Within hybrid DFT (HSE06), Ba4Sr3MgGe4 (Pm) (cell parameters taken from Ba4Sr3MgSi4) is found to have a calculated smallest direct gap of 0.490 eV.

Within PET-OMat-S (machine-learned potential), LaMnSbO6 (P312) ((0001)-plane biaxial strain: -2%) is found to have a volume of 13 Å³ per atom.

Within LAK, La2CrAlO6 (P4/mmm) (remark: not the ground state) is found to have a largest spin moment on one atom of 2.756 μB.

SnSi2O6 (C222) (external pressure of 5 GPa) was studied in r²SCAN0, where its calculated band gap equals 6.4 eV.

ScPd2Cd (Fm-3m) was studied in MS1, where its reflectance at 589 nm equals 42.02 %, its refractive index at 589 nm equals 1.603, its extinction coefficient at 589 nm equals 2.070, its refractive index at 193 nm equals 1.180 and its extinction coefficient at 193 nm equals 1.962.

CrPt4Zn (P4/mmm) was studied in SOGGA11 (remark: not the ground state), where its formation energy equals -0.3 eV per atom.

Zr6FeZn5 (Immm) was studied in SevenNet-l3i5 (machine-learned potential) (remark: without LO-TO splitting), where its highest zone-center phonon equals 201 cm⁻¹.

MgHg2S3 (Cm) (Imm2 order) was studied in DFT (r2SCAN), where its calculated band gap equals 0.9 eV.

NbNi2Al3 (P4/mmm) was studied in PBEsol+DMFT, where its largest lasting moment of a d shell in the paramagnet equals 0.060 μB, its largest instantaneous moment of a d shell equals 1.715 μB and its mass enhancement of the quasiparticles equals 1.134.

Within hybrid DFT (HSE06), La5ScP6 (C2/m) is found to have a density of states within about 0.4 eV of the Fermi level of 0.060 states/eV per atom.

InGaAlSb3 (Cm) (+3% uniaxial strain parallel to [001]) was studied in evGW0@r²SCAN, where its calculated band gap equals 1.0 eV.

Within DFT (r2SCAN), LiMnIrO6 (P-31c) (remark: doubtful) is found to have a volume of 11 Å³ per atom.

Within DFT (r2SCAN), LaAu6Si2 (P4/mmm) is found to have a density of states within about 0.2 eV of the Fermi level of 0.368 states/eV per atom.

Within DFT (r2SCAN), TiRhCoZn (F-43m) is found to have a volume of 13 Å³ per atom.

La4ZrN5 (I4/m) was studied in hybrid DFT (HSE06), where its calculated band gap equals 0.0 eV.

Mn2Hg3Se2Te3 (C2/m) was studied in DFT (r2SCAN), where its density equals 7.983 g/cm³, its mean distance to the nearest neighbour equals 2.638 Å, its lattice constant a equals 17.35 Å, its lattice constant b equals 3.643 Å, its lattice constant c equals 9.148 Å and its β of the conventional cell equals 115.7 °.

Within PET-OMat-S+D3(BJ) (machine-learned potential), NaAlSe2 (I-42d) (+1.6% uniaxial strain along [110]) is found to have a volume of 25 Å³ per atom. Measurements on unstrained NaAlSe2 (C2/c) find a volume of 24.88 Å³/atom (diffraction).

Within hybrid DFT (HSE06), MnPd2Pt9 (P4/mmm) is found to have a density of states within about 0.4 eV of the Fermi level of 0.586 states/eV per atom, a spin polarisation near the Fermi level of -28.24 % and a largest spin moment on one atom of 4.353 μB.

CuAlTiSe4 (I-4) was studied in DFT (r2SCAN), where its formation energy equals -0.9 eV per atom.

Within DFT-PBEsol, MoCoSi (F-43m) is found to have a density of states within about 0.2 eV of the Fermi level of 1.416 states/eV per atom, a mean Fermi velocity of 1.844 10⁵ m/s, a spin polarisation near the Fermi level of 29.18 % and a largest spin moment on one atom of 0.313 μB.

double perovskite Sr2NiWO6 (I4/m) was studied in HSEsol, where its calculated band gap equals 3.8 eV. In experiments on Sr2NiWO6 (I4/m), the band gap is 3.3 eV (powder, UV-vis diffuse reflectance).

Within PET-MAD-S 1.6 (machine-learned potential), RaAgSF (P4/nmm) (+1.5% uniaxial strain parallel to [001]) is found to have a volume of 23 Å³ per atom.

SrCd2YTe4 (Imma) (Imma-type order, 62% pairs of dissimilar atoms) was studied in DFT (r2SCAN), where its formation energy equals -1.1 eV per atom.

Within r²SCAN-L, Heusler TiCo2Al (Fm-3m) is found to have a magnetic moment of 0.2 μB per atom. Measurements on it find a saturation moment per atom of 0.185 μB.

Within DFT (r2SCAN), Zr2Ir2InAl (P-6m2) is found to have a volume of 18 Å³ per atom.

Pu3Ge (P4mm) was studied in PBEsol+SOC, where its magnetic moment equals 0.0 μB per atom.

SnGe11 (C222) ((010)-plane biaxial strain: -1%) was studied in GFN1-xTB (tight binding), where its calculated band gap equals 0.0 eV.

Within DFT (r2SCAN), Au2GaAsSe4 (I-4) (cell parameters taken from Ag2GaAsSe4) is found to have an onset of strong absorption (10 per μm) of 1.197 eV, a reflectance at 589 nm of 40.73 %, a refractive index at 589 nm of 2.858, an extinction coefficient at 589 nm of 2.098, a refractive index at 193 nm of 2.026 and an extinction coefficient at 193 nm of 1.785.

Within rev-vdW-DF2, Sn2AlTaO6 (R-3) is found to have an electron effective mass of 1.01 electron masses.

Ta2CrCu (P4/mmm) was studied in DFT (r2SCAN), where its density equals 13.41 g/cm³, its mean distance to the nearest neighbour equals 2.666 Å, its lattice constant a equals 3.134 Å, its lattice constant c equals 6.017 Å and its mean distance from the Cu site to its 8 nearest neighbours equals 2.704 Å.

Within rVV10, TiVS2Se2 (P-3m1) is found to have a Poisson's ratio (Hill average) of 0.227.

TaPd (P4/nmm) ((001)-plane biaxial strain: +3%) was studied in DFT (LDA), where its density of states within about 0.2 eV of the Fermi level equals 0.627 states/eV per atom and its mean Fermi velocity equals 4.018 10⁵ m/s.